Calculated properties

SCAN predicts that RhTeCl (space group C2/m) (remark: doubtful: it includes the strain energy of another functional's geometry) has a formation energy of -0.72 eV/atom.
r²SCAN gives ZnInSbTe (space group R3m, no. 160) a density of 5.551 g/cm³, a mean distance to the nearest neighbour of 2.690 Å, a lattice constant a of 4.504 Å, a lattice constant c of 21.94 Å and a mean distance from the Sb site to its 4 nearest neighbours of 2.740 Å.
r²SCAN predicts that barium iron niobate (space group Fm-3m, no. 225) (remark: not the ground state) has a theoretical band gap of 1.01 eV.
r²SCAN+rVV10 predicts that SrCuO2 (space group Cmcm) (+2% uniaxial strain along [010]) has a volume of 13.4 Å³/atom.
HSE06 predicts that CmS2 (space group P21/m, no. 11) has a magnetic moment of 0.00 μB/atom.
r²SCAN gives Hf3CdHg2Ga6 (space group C2/m, no. 12) (at 3 GPa) a lattice constant a of 9.932 Å, a lattice constant b of 5.951 Å, a lattice constant c of 7.143 Å, a density of 11.56 g/cm³, a mean distance to the nearest neighbour of 2.881 Å and a shortest distance from Hg to its first shell of neighbours of 2.892 Å.
HSE06 predicts that scheelite zirconium germanate (+2.25% shear strain between [100] and [001]) (remark: doubtful) has an electron effective mass of 0.99 m_e.
SG4 predicts that AgZn2InSe4 (space group Pm) has a lowest optical phonon at the zone centre (negative if imaginary) of 13.58 cm⁻¹.
r²SCAN predicts that IrMoO5 (space group Amm2, no. 38) (at 4 GPa) has a theoretical band gap of 0.00 eV.
GGA-PBEsol gives CdCoAl4O8 (space group F-43m, no. 216) a lowest optical phonon at the zone centre (negative if imaginary) of 154.2 cm⁻¹.
r²SCAN predicts that InGaAl5As7 (space group R3m) (on the lattice of InGaAl5P7) has a bulk modulus of 112 GPa.
r²SCAN predicts that MnNi4 (space group I4/m, no. 87) has a volume of 11.1 Å³/atom.
r²SCAN gives Sc3Ga2Al3P8 (space group Cmm2, no. 35) (-1.6% biaxial strain in the (001) plane) an electron effective mass of 0.36 m_e.
PET-OMat-S (machine-learned potential) gives Ta2Mo9 (space group C2/m, no. 12) (+1.5% shear strain between [001] and [010]) an energy relative to the unstrained cell of 1.011 meV/atom and a shear stress of 1.318 GPa.
r²SCAN gives Gd2AgZn (space group P4/mmm, no. 123) a magnetic moment of 3.75 μB/atom.
HISS predicts that NiCo2CuSn4 (space group C2/m, no. 12) has a density of states within about 0.2 eV of the Fermi level of 0.351 states/eV per atom.
revM11 predicts that ordered Mg0.2Cd0.4Hg0.4Se (space group I-4m2, no. 119) (+1.6% biaxial strain in the (001) plane) (remark: doubtful: the k-mesh, or the interpolation on it, may be too coarse) has a theoretical smallest direct gap of 5.915 eV.
HSE06 predicts that Sc2Ti2BiSb (space group Cmmm, no. 65) has a theoretical band gap of 0.00 eV.
B3LYP predicts that Ba2BiTaO6 (space group C2/m, no. 12) has a theoretical smallest direct gap of 4.024 eV. In the lab, Ba2BiTaO6 (R-3) shows a band gap of 3.2 eV (film, 40 nm, optical absorption).
TM gives Rb3N (space group Pm-3m) a volume of 50.6 Å³/atom.
GGA-PBEsol gives MoCo5Si4 (space group P4/mmm, no. 123) a volume of 10.8 Å³/atom.
GGA-PBEsol predicts that bismuth phosphate (space group I41/a, no. 88) has a theoretical band gap of 3.67 eV. When BiPO4 (phase not stated) is measured, the band gap is 3.7 eV.
HSE06 gives SrScAgTe3 (space group Cmcm, no. 63) (remark: doubtful: it includes the strain energy of another functional's geometry) an energy relative to the P21/m structure of 32.82 meV/atom.
GGA-PBEsol gives SrCuSF (space group P4/nmm, no. 129) (-3.6% uniaxial strain along [001]) an onset of strong absorption (10 per μm) of 2.779 eV, a reflectance at 589 nm of 22.35 %, a refractive index at 589 nm of 2.789, an extinction coefficient at 589 nm of 0.105, a refractive index at 193 nm of 2.416 and an extinction coefficient at 193 nm of 0.880.